First-principles data

tetragonal Ba3O9Ti2Zr [P4/mmm]
functional: r²SCAN
enthalpy of formation: -3.5 eV/atom

NiRhCo2 [P3m1]
functional: SevenNet-l3i5 (machine-learned potential)
Hill-averaged shear modulus GH: 77.31 GPa
Hill Young's modulus EH: 208.2 GPa
elastic stiffness coefficient c11: 340.6 GPa
elastic stiffness coefficient c12: 204.6 GPa
elastic stiffness coefficient c13: 135.2 GPa
elastic stiffness coefficient c33: 402.5 GPa

MoSSe, sheet, biaxial in-plane strain ε = +3%
functional: GFN1-xTB (tight binding)
min. optical phonon freq. at Γ (imag. as negative): 165.8 cm⁻¹

cubic CaFeNbO6Pb [F-43m]
functional: MACE-MPA-0 (machine-learned potential)
average volume per atom: 13 Å³/atom

cubic InLa2O6Ru [Fm-3m]
functional: LDA
magnetic moment per atom: 0.1 Bohr magnetons per atom

rhombohedral Al4Ge [R-3m]
functional: HSE06
calculated energy band gap: 0.7 eV

ZnInAlO4 [Imma]
functional: PBE
average volume per atom: 12 Å³/atom

rock salt ClNa, pressurized to 2 GPa
functional: r²SCAN
melting temperature: 1433 K
measured: ClNa (halite, Fm-3m) at ambient pressure: melting point 800 °C, or 1073 K

GaAl2As3 [P3m1], +1.5% biaxial strain in the (0001) plane, other dimensions held
functional: GFN1-xTB (tight binding)
strain energy per atom: 4.538 meV atom⁻¹
mean in-plane stress (negative in compression): 2.066 GPa

CuGaSeTe [I212121], +1% biaxial strain in the (001) plane
functional: revPBE
strain energy per atom: 0.992 meV atom⁻¹
mean in-plane stress (negative in compression): 0.643 GPa

monoclinic Co5Ni2Pt3 [P2/m]
functional: MACE-MPA-0 (machine-learned potential)
K0: 228 GPa

WSeTe, sheet, -1% biaxial strain in its plane
functional: PBE
min. optical phonon freq. at Γ (imag. as negative): 136.3 cm⁻¹

ScAuH2F2 [R3m], at 4.5 GPa
functional: MACE-MPA-0+D3(BJ) (machine-learned potential)
average volume per atom: 12 Å³/atom

rhombohedral Co3PdPt3 [R3], lattice parameters set to Co3PdNi3 values
functional: PBE
magnetic moment per atom: 0.8 Bohr magnetons per atom

trigonal Hf4S3SeTe4 [P3m1]
functional: rev-vdW-DF2
average volume per atom: 27 Å³/atom

tetragonal Co2Fe3 [I4/mmm], +0.75% (001) biaxial strain
functional: PET-OMat-S (machine-learned potential)
strain energy per atom: 0.967 meV atom⁻¹
mean in-plane stress (negative in compression): 1.797 GPa

Tl5Cl4I [P4/mmm]
functional: PET-OMAD-S (machine-learned potential)
min. optical phonon freq. at Γ (imag. as negative): -36.71 cm⁻¹

monoclinic BaO6SrTe2 [Pm], +3% (001) biaxial strain
functional: SevenNet-l3i5+D3(BJ) (machine-learned potential)
strain energy per atom: 9.811 meV atom⁻¹
mean in-plane stress (negative in compression): 2.732 GPa

ZrAl3-type Pd3Tl
functional: MS2
average volume per atom: 16 Å³/atom

YV4Ag3O12 [C2/m]
functional: PBE+U
magnetic moment per atom: 0.0 Bohr magnetons per atom

tetragonal CGeSi2 [P-4m2], +2% (001) biaxial strain, out-of-plane dimension fixed
functional: PET-OMAD-S (machine-learned potential)
strain energy per atom: 9.437 meV atom⁻¹
mean in-plane stress (negative in compression): 4.828 GPa

MoNbS4, sheet
functional: PBE
N(E) within ~0.2 eV of EF: 0.476 states/eV per atom

4H-CSi [P63mc], -1.6% (11-20) biaxial strain
functional: PBEsol
average volume per atom: 10 Å³/atom
measured: unstrained CSi (R3m): volume 10.36 Å³/atom (diffraction)

rhombohedral AlGaNP [R3m]
functional: TPSS
remark: doubtful: it includes the strain energy of another functional's geometry
enthalpy of formation: -0.4 eV/atom

rock salt NSc
functional: PET-MAD-S 1.6 (machine-learned potential)
polycrystalline longitudinal sound velocity: 9.952 km/s
shear sound speed (polycrystalline): 6.273 km/s
elastic Debye temperature θD: 918.0 K
measured: Debye temperature 721 K

ilmenite CdSnO3 [R-3], +2.4% uniaxial strain along [0001]
functional: PBEsol
average volume per atom: 13 Å³/atom

tetragonal O6SnSr2Ti [P4/mmm]
functional: rev-vdW-DF2
calculated energy band gap: 2.9 eV

Ba3Mn2MoO9 [P63/mmc]
functional: r²SCAN
magnetic moment per atom: 0.5 Bohr magnetons per atom

tetragonal Ga3P2Sb [I-4m2]
functional: PBEsol
K0: 71 GPa

triclinic Cs2Fe2O7Ru2 [P-1]
functional: r²SCAN
highest spin magnetic moment among all atomic sites: 3.710 μB

triclinic As2InLi3Mo2O14 [P-1]
functional: MACE-MPA-0 (machine-learned potential)
average volume per atom: 13 Å³/atom

monoclinic MoPdSe4 [P2/m]
functional: rev-vdW-DF2
calculated energy band gap: 0.0 eV